DFT results

| Compound | Symmetry | System | Theory | Remark | Result | lab value |
|---|---|---|---|---|---|---|
| anti-K2NiF4-type Sr4Sb2O | - | - | MACE-MPA-0+D3(BJ) (machine-learned potential) | - | lowest optical-branch frequency at the BZ center (negative for an imaginary mode) 64.75 cm^-1 | - |
| Ga3AlP4 | R3m | - | PET-OMAD-S (machine-learned potential) | - | formation energy -0.44 eV/atom | - |
| TiNb4N5 | I4/mmm | - | DFT-r2SCAN | - | V/N 10.5 Å³/atom | - |
| lithium thiogallate | R3m | - | MACE-MPA-0 (machine-learned potential) | - | formation energy -0.86 eV/atom | - |
| TaWCo6 | P-6m2 | - | LDA (VWN) | - | calculated band-gap energy 0.00 eV | - |
| Cs2Cu2Cl3I3 | Cm | - | HSEsol | - | max. atomic spin moment ms 0.561 Bohr magnetons | - |
| ordered Hf0.5Ti0.5NiSn | Pmn21 | - | DFT-PBE | - | maximum first-shell bond length around hafnium 2.654 Å | - |
| LiFeS2 | C2/m | - | MS2 | doubtful | density of states within about 0.4 eV of the Fermi energy 0.553 states/eV per atom | - |
| Ni3Fe | Cmmm | - | EAM (force field) | - | V/N 11.1 Å³/atom | Ni3Fe (Pm-3m): volume 11.14 Å³/atom (diffraction) |
| ordered Mg0.5Zn0.5O | P-4m2 | -1% biaxial strain in the (001) plane | GW (G₀W₀@PBE) | - | calculated band-gap energy 3.60 eV | Mg0.5Zn0.5O (alloy): band gap 4.5 eV (film, metastable solid solution) |
| ordered MoS1.5Se0.5 | P2/m | - | r2SCAN+rVV10 | doubtful: it includes the strain energy of another functional's geometry | formation energy -0.97 eV/atom | - |
| CoCl2 | - | sheet, +1% uniaxial strain along a shortest lattice vector | DFT-r2SCAN | - | net magnetic moment μ 1.00 μB/atom | - |
| LuCoC2 | Amm2 | - | DFT-PBE | - | length of lattice vector a 3.458 Å; length of lattice vector b 4.479 Å; unit-cell edge length c 5.943 Å; density 9.306 g/cm³; mean NN distance 1.816 Å | a = 3.423, b = 4.489, c = 5.992 Å (orthorhombic CeNiC2-type, 298 K, Amm2 setting, single crystal XRD, on the paper's own axes) |
| ordered GeS0.25Se0.75 | Pm | -1.6% biaxial strain in the (001) plane | rev-vdW-DF2 | - | length of lattice vector a 4.301 Å; length of lattice vector b 3.778 Å; unit-cell edge length c 10.94 Å; density 5.229 g/cm³; mean NN distance 2.535 Å; distance from sulfur to the closest atom in its first coordination shell 2.441 Å | - |
| wurtzite Si0.5Ge0.5 | - | - | HSE06@PBE | - | calculated band-gap energy 0.97 eV | Si0.5Ge0.5 (alloy, amorphous): optical gap 1.45 eV (film, hydrogenated a-Si,Ge:H, about 50 at.% Ge, glow discharge, Tauc plot) |
| AlB7P8 | Pmm2 | - | rev-vdW-DF2 | - | V/N 16.9 Å³/atom | - |
| cinnabar mercury telluride | - | +0.75% biaxial strain in the (0001) plane | DFT-PBEsol | - | out-of-plane strain ε⊥ for the (0001) orientation -0.673 % | - |
| WMoS4 | P-6m2 | -1.5% biaxial strain in the (0001) plane | PBE0 | - | calculated band-gap energy 2.10 eV | unstrained WMoS4 (alloy, P63/mmc): band gap 1.4 eV (photoluminescence at ambient conditions) |
| Ni2Rb6O5 | P42/mnm | - | PBE+U | - | formation energy -1.22 eV/atom | - |
| alpha-tungsten(VI) oxide | P4/nmm | - | DFT-PBEsol | doubtful: it includes the strain energy of another functional's geometry | relative energy E_rel (reference: P1 structure) -36.80 meV/atom | - |
| RuCoGeAl | P4mm | - | MACE-MPA-0 (machine-learned potential) | - | bulk modulus B0 215 GPa | - |
| SnPbSSe | Amm2 | -2% uniaxial strain along [100] | r2SCAN+rVV10 | doubtful | hole effective mass mh* harmonically averaged over directions 0.163 m₀ | - |
| rhombohedral BaTiO3 | R3m | -1.6% biaxial strain in the (0001) plane | DFT-PBE | - | V/N 13.1 Å³/atom | unstrained BaTiO3 (R3m): volume 12.83 Å³/atom (diffraction) |
| Hf2InCsO6 | P4/mmm | at 3 GPa | MACE-MPA-0 (machine-learned potential) | - | lowest optical-branch frequency at the BZ center (negative for an imaginary mode) -112.7 cm^-1 | - |